When trigonal AgPtRu2 (P3m1, #156) (-3% (0001) biaxial strain) is calculated with r2SCAN, the lattice constant a is 2.665 Å, the lattice constant c is 27.95 Å, the density is 14.64 g/cm³, the mean distance to the nearest neighbour is 2.629 Å, the shortest distance from Ag to its first shell of neighbours is 2.665 Å and the longest distance from Ag to its first shell of neighbours is 2.947 Å.
When hexagonal Ga2InN3 (P63mc, #186) (+1% strain applied along the [11-20] axis) is calculated with r2SCAN, the lattice constant a is 3.303 Å, the lattice constant c is 16.22 Å, the density is 6.378 g/cm³, the mean distance to the nearest neighbour is 1.975 Å, the shortest distance from Ga to its first shell of neighbours is 1.928 Å and the longest distance from Ga to its first shell of neighbours is 2.010 Å.
We ran r2SCAN on alpha-cristobalite silica (P41212, #92) (remark: doubtful) and found that its lattice constant a is 4.990 Å. Measurements on it find a = 4.97, c = 6.94 Å (low-cristobalite).
We ran PBE+D3(BJ) on monoclinic Ga8Te3Se3S2 (Pm, #6) and found that its lattice constant a is 6.643 Å, its lattice constant b is 3.865 Å, its lattice constant c is 16.14 Å, its density is 4.976 g/cm³, its mean distance to the nearest neighbour is 2.469 Å and its β of the conventional cell is 91.65 °.
We ran PBEsol on monoclinic Ni2CoPtGe2Si2 (Pm, #6) (-1% (010) biaxial strain) and found that its lattice constant a is 5.228 Å, its lattice constant b is 3.462 Å, its lattice constant c is 5.759 Å, its density is 9.127 g/cm³, its mean distance to the nearest neighbour is 2.307 Å and its shortest distance from Ni to its first shell of neighbours is 2.268 Å.
We ran PBE+D3(BJ) on WTiSSe3 (P3m1) (-4.5% biaxial strain in the (0001) plane) and found that its lattice constant a is 3.165 Å, its lattice constant c is 12.74 Å, its density is 7.525 g/cm³, its mean distance to the nearest neighbour is 2.476 Å, its shortest distance from Se to its first shell of neighbours is 2.507 Å and its longest distance from Se to its first shell of neighbours is 2.525 Å.
When MgSnGe2N4 (Cm) (at 10 GPa) is calculated with r2SCAN, the lattice constant a is 8.670 Å, the lattice constant b is 5.474 Å, the lattice constant c is 5.020 Å, the density is 5.749 g/cm³, the mean distance to the nearest neighbour is 1.875 Å and the shortest distance from Mg to its first shell of neighbours is 2.028 Å.
We ran PBEsol on La2FeAlO6 (R-3) (-0.8% biaxial strain in the (0001) plane) and found that its lattice constant a is 5.320 Å, its lattice constant c is 13.07 Å, its density is 7.098 g/cm³, its mean distance to the nearest neighbour is 2.000 Å, its shortest distance from Al to its first shell of neighbours is 1.880 Å and its longest distance from Al to its first shell of neighbours is 1.880 Å.
When trigonal ordered Ge0.75Si0.25C (P3m1, #156) is calculated with PBE+D3(BJ), the lattice constant a is 3.197 Å, the lattice constant c is 14.48 Å, the density is 3.809 g/cm³ and the mean distance to the nearest neighbour is 1.846 Å.
When monoclinic LaLuO3 (lanthanum lutetium oxide) (P21/m, #11) (-1% (001) biaxial strain) is calculated with PBEsol, the lattice constant a is 5.691 Å, the lattice constant b is 3.672 Å, the lattice constant c is 6.645 Å, the density is 8.655 g/cm³, the mean distance to the nearest neighbour is 2.223 Å and the shortest distance from O to its first shell of neighbours is 2.162 Å.
We ran LDA on PbMgS2 (R3m) (at 2 GPa) and found that its lattice constant a is 3.959 Å, its lattice constant c is 22.81 Å, its density is 4.757 g/cm³, its mean distance to the nearest neighbour is 2.482 Å, its shortest distance from Pb to its first shell of neighbours is 2.698 Å and its longest distance from Pb to its first shell of neighbours is 2.698 Å.
When 2H-copper aluminum oxide (P63/mmc, #194) (-4.5% strain applied along the [0001] axis) is calculated with PBEsol, the lattice constant a is 2.892 Å, the lattice constant c is 10.78 Å, the density is 5.213 g/cm³, the mean distance to the nearest neighbour is 1.817 Å, the shortest distance from Cu to its first shell of neighbours is 1.790 Å and the longest distance from Cu to its first shell of neighbours is 1.790 Å. In the lab, unstrained CuAlO2 (delafossite, 2H, P63/mmc) shows a = 2.863, c = 11.314 Å. In the lab, unstrained CuAlO2 (rhombohedral, R-3m) shows a density of 5.104 g/cm³ (X-ray).
When layered perovskite Ti3La2Li2O10 (pressure: 12 GPa) is calculated with PBEsol, the lattice constant a is 3.808 Å, the lattice constant c is 24.17 Å, the density is 5.641 g/cm³, the mean distance to the nearest neighbour is 1.939 Å, the shortest distance from La to its first shell of neighbours is 2.479 Å and the longest distance from La to its first shell of neighbours is 2.807 Å. Experiment gives Ti3La2Li2O10 (I4/mmm) at ambient pressure a = 3.83, c = 26.56 Å (powder X-ray diffraction).
When PtCo2NiB4 (Pm) (-1.5% biaxial strain in the (100) plane) is calculated with r2SCAN, the lattice constant a is 4.020 Å, the lattice constant b is 3.003 Å, the lattice constant c is 5.565 Å, the density is 10.26 g/cm³, the mean distance to the nearest neighbour is 1.956 Å and the shortest distance from Ni to its first shell of neighbours is 2.074 Å.
We ran PBE on rhombohedral WTiN2 (R-3m, #166) (pressure: 3 GPa) and found that its lattice constant a is 2.998 Å, its lattice constant c is 15.14 Å, its density is 10.98 g/cm³, its mean distance to the nearest neighbour is 2.125 Å, its shortest distance from N to its first shell of neighbours is 2.108 Å and its longest distance from N to its first shell of neighbours is 2.177 Å.
When CdSbS2Br (C2/m) (+1.5% uniaxial strain along [100]) is calculated with r2SCAN, the lattice constant a is 13.26 Å, the lattice constant b is 3.930 Å, the lattice constant c is 9.776 Å, the density is 4.933 g/cm³, the mean distance to the nearest neighbour is 2.598 Å and the shortest distance from S to its first shell of neighbours is 2.476 Å. Experiment gives CdSbS2Br (C2/m) a = 12.938 Å (293.15 K, X-ray diffraction, on the paper's own axes).
When monoclinic ordered Hf0.875Zr0.125C (C2/m, #12) (pressure: 2.5 GPa) is calculated with PBE, the lattice constant a is 10.39 Å, the lattice constant b is 4.648 Å, the lattice constant c is 9.297 Å, the density is 11.88 g/cm³, the mean distance to the nearest neighbour is 2.320 Å and the shortest distance from Zr to its first shell of neighbours is 2.324 Å.
When rhombohedral CuFe5Se6 (R-3, #148) (+1% (0001) biaxial strain) is calculated with PBE, the lattice constant a is 6.667 Å, the lattice constant c is 15.28 Å, the density is 6.915 g/cm³, the mean distance to the nearest neighbour is 2.472 Å, the shortest distance from Fe to its first shell of neighbours is 2.406 Å and the longest distance from Fe to its first shell of neighbours is 2.629 Å.
When monoclinic CuCrO2 (cuprous chromite) (C2/m, #12) is calculated with PBEsol, the lattice constant a is 4.922 Å, the lattice constant b is 2.956 Å, the lattice constant c is 5.960 Å, the density is 5.851 g/cm³, the mean distance to the nearest neighbour is 1.871 Å and the β of the conventional cell is 105.0 °.
When ReMoO6 (Cmmm) (-0.75% biaxial strain in the (100) plane) is calculated with PBE, the lattice constant a is 7.412 Å, the lattice constant b is 12.72 Å, the lattice constant c is 7.533 Å, the density is 5.303 g/cm³, the mean distance to the nearest neighbour is 1.880 Å and the shortest distance from Mo to its first shell of neighbours is 1.893 Å.
When monoclinic ordered Zr0.5Ti0.5O2 (Pc, #7) (-1.2% (010) biaxial strain) is calculated with LDA, the lattice constant a is 4.853 Å, the lattice constant b is 4.980 Å, the lattice constant c is 5.229 Å, the density is 5.371 g/cm³, the mean distance to the nearest neighbour is 1.894 Å and the shortest distance from Zr to its first shell of neighbours is 2.038 Å. In the lab, unstrained Zr0.5Ti0.5O2 (orthorhombic, Pbcn) shows a density of 5.15 g/cm³ (theoretical density from unit cell).
We ran PBEsol on tetragonal ordered Sc0.5Ga0.5N (P4/mmm, #123) and found that its lattice constant a is 3.082 Å, its lattice constant c is 4.390 Å, its density is 5.682 g/cm³ and its mean distance to the nearest neighbour is 2.179 Å.
When HfTa2NbN4 (P-6m2) (+1.2% biaxial strain in the (0001) plane) is calculated with PBEsol, the lattice constant a is 3.018 Å, the lattice constant c is 10.98 Å, the density is 13.22 g/cm³, the mean distance to the nearest neighbour is 2.207 Å, the shortest distance from N to its first shell of neighbours is 2.187 Å and the longest distance from N to its first shell of neighbours is 2.248 Å.
When tetragonal LuNi2B2C (lutetium nickel borocarbide) (I4/mmm, #139) (-1% (110) biaxial strain) is calculated with PBE, the lattice constant a is 3.471 Å, the lattice constant c is 10.43 Å, the density is 8.614 g/cm³, the mean distance to the nearest neighbour is 1.838 Å, the shortest distance from C to its first shell of neighbours is 1.487 Å and the longest distance from C to its first shell of neighbours is 1.487 Å. In experiments on unstrained LuNi2B2C (I4/mmm), a = 3.463 Å (298 K).